First-principles data

We ran SOGGA on ordered Ta$_{0.5}$Nb$_{0.5}$Pd$_{3}$ (No. 11) (2 + 2 superlattice) and found that its formation energy is -0.49 eV per atom.
When TaCr$_{2}$ (No. 227) is calculated with DFT-r2SCAN, the lattice constant a is 6.883 Å, the density is 11.61 g/cm³, the mean distance to the nearest neighbour is 2.573 Å and the mean distance from Cr to its 6 nearest neighbours is 2.433 Å. When TaCr2 (Fd-3m) is measured, a = 6.961 Å (C15 Cu2Mg type, low-temperature phase). When TaCr2 (C14, P63/mmc) is measured, the density is 11.2 g/cm³.
We ran BLYP on ordered Mg$_{0.5}$Cd$_{0.5}$Se (No. 122) and found that its volume is 29.4 Å³ per atom.
We ran PET-OMat-S (machine-learned potential) on MnFeCoGa (No. 25) (2 + 2 superlattice) and found that its formation energy is -0.13 eV per atom.
When ordered SrYCuSe$_{0.5}$S$_{0.5}$Te$_{2}$ (No. 38) is calculated with DFT-r2SCAN, the calculated band gap is 0.92 eV.
When MnFeNi4Si2 (P4/mmm) is calculated with DFT-HSE06, the magnetic moment is 1.11 μB per atom.
When ordered AgAl$_{0.5}$Ga$_{0.5}$O$_{2}$ (No. 164) (3 + 3 superlattice) is calculated with r²SCAN+D3(BJ), the volume is 11.4 Å³ per atom.
We ran DFT-r2SCAN on Ag$_{2}$ScInS$_{4}$ (No. 82) (1 + 1 superlattice) and found that its electron effective mass is 0.39 electron masses.
When CdI2-type SiS$_{2}$ is calculated with r²SCAN+D3(BJ), the formation energy is -0.74 eV per atom. As measured, SiS2 (Ibam) has a formation enthalpy of -250.6 kJ/mol (298 K).
When TaMoC$_{2}$ (No. 187) (4 + 4 superlattice) is calculated with MACE-MPA-0 (machine-learned potential), the volume is 10.9 Å³ per atom.
When BaSrO4 (C2/m) (1 + 1 superlattice) is calculated with DFT-r2SCAN, the electron effective mass is 0.59 electron masses.
We ran MACE-MPA-0 (machine-learned potential) on YGa$_{2}$ (No. 227) and found that its volume is 19.5 Å³ per atom. As measured, YGa2 (P6/mmm) has a volume of 21.05 Å³/atom (diffraction).
We ran PET-OMat-S (machine-learned potential) on ordered Ni$_{2}$Al$_{0.5}$Ga$_{0.5}$SiGe$_{2}$ (No. 1) (1 + 1 superlattice) and found that its formation energy is -0.30 eV per atom.
When ordered Hf$_{0.5}$Zr$_{0.5}$Ge (No. 26) (2 + 2 superlattice) is calculated with r²SCAN+D3(BJ), the volume is 18.2 Å³ per atom.
When Y10BC (P21/m) (2 + 2 superlattice) is calculated with DFT-r2SCAN, the density is 4.334 g/cm³, the mean distance to the nearest neighbour is 3.036 Å, the lattice constant a is 12.86 Å, the lattice constant b is 3.576 Å, the lattice constant c is 15.74 Å and the β of the conventional cell is 105.2 °.
We ran MACE-MPA-0 (machine-learned potential) on Co$_{6}$Al$_{5}$Ge (No. 65) and found that its shear modulus (Hill average) is 105.3 GPa, its Young's modulus (Hill average) is 267.6 GPa, its Poisson's ratio (Hill average) is 0.270, its longitudinal speed of sound in a polycrystal is 7.066 km/s, its transverse speed of sound in a polycrystal is 3.963 km/s and its elastic Debye temperature is 580.4 K.